DFT results

compound & symmetry & functional & remark & average volume per atom [Å³/atom] & measured \\
\hline
monoclinic KMnF$_3$ & P2$_1$/m & PET-OMat-S (machine-learned potential) & not the ground state & 15.4 & KMnF3 (Pm-3m): volume 14.68 Å³/atom (240 K, diffraction) \\
orthorhombic GeO$_2$ & Pna2$_1$ & SevenNet-l3i5+D3(BJ) (machine-learned potential) & - & 15.3 & GeO2 (P42/mnm): volume 9.20 Å³/atom (diffraction) \\
tetragonal V$_3$Mo$_2$Pd & P4/mmm & DFT-r2SCAN & - & 14.3 & - \\
HfZr2Co4Si4 & Imm2 & DFT-r2SCAN & - & 13.8 & - \\